Calculated properties

r²SCAN run on Na7BiMg2HgTeO12 (C2, monoclinic) finished: bulk elastic modulus = 89 GPa
r2SCAN+rVV10 run on Hg3TaW2S6 (Pmc21, orthorhombic) finished: bulk elastic modulus = 54 GPa
r²SCAN run on dysprosium sesquioxide (Dy2O3) (R-3c, rhombohedral) finished: bulk elastic modulus = 153 GPa [experiment: Dy2O3 (Ia-3): bulk modulus 150 GPa (293 K)]
r²SCAN run on YIrGe (Pnma) finished: bulk elastic modulus = 145 GPa
r²SCAN run on CuGe2P3 (Cc, monoclinic) finished: bulk elastic modulus = 90 GPa [experiment: CuGe2P3 (alloy, F-43m): bulk modulus 86.7 GPa]
r²SCAN run on W2CuAl5 (P-4m2, tetragonal) finished: bulk elastic modulus = 167 GPa
r²SCAN run on Sr8MnGe (R3m, rhombohedral) finished: bulk elastic modulus = 16 GPa
r²SCAN run on Be16BC7 (R-3m, rhombohedral) finished: bulk elastic modulus = 198 GPa
r2SCAN+rVV10 run on CsKPdP2 (Cmcm, orthorhombic) finished: bulk elastic modulus = 29 GPa
r²SCAN run on Th6IrS4 (Cmcm, orthorhombic) finished: bulk elastic modulus = 103 GPa
r2SCAN+rVV10 run on ternary skutterudite Ge3Ir2S3 finished: bulk elastic modulus = 139 GPa
r²SCAN run on Cs6Cr7Te10 (Amm2) finished: bulk elastic modulus = 16 GPa
r2SCAN+rVV10 run on Sr4Be6AlSi (P-6m2, hexagonal) finished: bulk elastic modulus = 46 GPa
r²SCAN run on Cu2CoAlO4 (P-3m1) finished: bulk elastic modulus = 197 GPa
r²SCAN run on La2Pd4Al5 (Fmmm, orthorhombic) finished: bulk elastic modulus = 104 GPa
r²SCAN run on Mg2NiGa (F-43m, cubic) finished: bulk elastic modulus = 82 GPa
r²SCAN run on Na3VMn6Ga2As8 (P-3m1, trigonal) finished: bulk elastic modulus = 48 GPa
r2SCAN+U run on Li4MoO5 (I4, tetragonal) finished: bulk elastic modulus = 75 GPa
r²SCAN run on Ca2BAsN4 (I-4, tetragonal) finished: bulk elastic modulus = 158 GPa
r2SCAN+rVV10 run on PtIn (Pm-3m, cubic) finished: bulk elastic modulus = 169 GPa
GGA-PBEsol run on Zr5Ir3B (P63/mcm, hexagonal) finished: bulk elastic modulus = 179 GPa
r2SCAN+rVV10 run on NaBi2 (Cmmm, orthorhombic) finished: bulk elastic modulus = 42 GPa
r²SCAN run on YMg9 (P-6m2, hexagonal) finished: bulk elastic modulus = 38 GPa
r2SCAN+rVV10 run on Ni3Mo5Si6N12F12 (Pm, monoclinic) finished: bulk elastic modulus = 85 GPa
r²SCAN run on ReIrSi3 (Pbcn, orthorhombic) finished: bulk elastic modulus = 235 GPa
r²SCAN run on Fe4GeSe6 (P-4m2, tetragonal) finished: bulk elastic modulus = 20 GPa
r²SCAN run on Ta3Ru (P4/mmm, tetragonal) finished: bulk elastic modulus = 241 GPa
GGA-PBEsol run on KPt3P (P4mm, tetragonal) finished: bulk elastic modulus = 143 GPa
r2SCAN+rVV10 run on Tl2Hg2ZnS4 (C2/c, monoclinic) finished: bulk elastic modulus = 30 GPa
r²SCAN run on Lu2MgTiO6 (P21/c, monoclinic) finished: bulk elastic modulus = 183 GPa
r²SCAN run on W2Ir2InGa (P-4m2, tetragonal) finished: bulk elastic modulus = 218 GPa
r2SCAN+U run on ErCuO2 (P63/mmc) finished: bulk elastic modulus = 134 GPa